Compound & Symmetry & Case & Method & Mean atomic volume [A^3/atom] & experimental value \\
\hline
IrGeP & Pmn21 & - & r²SCAN & 15.9 & - \\
CaSc2Se3 & Immm, No. 71 & - & GGA-PBEsol & 21.1 & - \\
KCoMn2O6 & Cmcm & - & r²SCAN+U & 13.4 & - \\
Sr3Hg2H4 & I4/mmm & - & r²SCAN & 20.5 & - \\
Ag2Au & Immm, No. 71 & - & r²SCAN & 17.4 & - \\
LiTaO3 & C2/m & - & r²SCAN & 11.7 & LiTaO3 (R3c): volume 10.57 Å³/atom (293 K, diffraction) \\
Ca7O6S & R-3, No. 148 & - & r²SCAN & 15.1 & - \\
IrPt3Cu2Au2As & Amm2, No. 38 & - & r²SCAN+rVV10 & 15.1 & - \\
Ag6Sn3Ge3Si4P12 & Cm & - & r²SCAN+rVV10 & 19.9 & - \\
La4O5 & I4/m, No. 87 & - & GGA-PBEsol & 17.9 & - \\
Ga2Al5 & R-3m & - & r²SCAN & 16.3 & - \\
Ca2MgZn4ON4 & P21/m, No. 11 & - & r²SCAN & 11.9 & - \\
V2O5 & C2/m, No. 12 & no spin & r²SCAN+D4 & 12.6 & V2O5 (Pmmn): volume 12.91 Å³/atom (diffraction) \\
Sr4TiTa3O12 & Cmmm & - & r²SCAN & 12.9 & - \\
RhAsSe & Pca21 & - & r²SCAN+rVV10 & 17.6 & - \\
Hf2ZrB4N & R-3m & - & r²SCAN & 10.5 & - \\
Hf2Ti2V2O13 & Cmm2, No. 35 & - & r²SCAN & 12.5 & - \\
PdCrNbO6 & P-421m, No. 113 & - & r²SCAN & 10.8 & - \\
Mg6TiO8 & Fm-3m & - & HSE & 10.0 & - \\
HfCu & Cm, No. 8 & - & r²SCAN & 16.8 & - \\
Ag2CoIO6 & R3, No. 146 & - & r²SCAN+U & 12.5 & - \\
KHg & Pm-3m, No. 221 & - & r²SCAN+rVV10 & 34.7 & KHg (P-1): volume 36.73 Å³/atom (diffraction) \\
Nb3Be2Si2 & Immm, No. 71 & - & r²SCAN & 13.6 & - \\
LiGaGe2N4 & I-42m, No. 121 & - & HSE & 10.8 & - \\
tetragonal YC2 & I4/mmm, No. 139 & - & rev-vdW-DF2 & 13.7 & volume 13.95 Å³/atom (diffraction) \\
Sr3NdGe4O12 & P4/mmm, No. 123 & - & r²SCAN+rVV10 & 11.3 & - \\
ordered Ga0.75Al0.25P & I-42m, No. 121 & - & r²SCAN & 20.3 & - \\
CaLaY2 & R-3m & - & r²SCAN & 36.2 & - \\
KTlSe & Pmn21 & - & r²SCAN+rVV10 & 34.5 & - \\
CaNpO4 & C2/m, No. 12 & - & r²SCAN+U & 12.8 & - \\
BaGe2As2 & P42mc, No. 105 & - & r²SCAN & 26.9 & volume 26.26 Å³/atom (diffraction) \\
TiNb2 & P-3m1, No. 164 & - & r²SCAN+rVV10 & 17.6 & - \\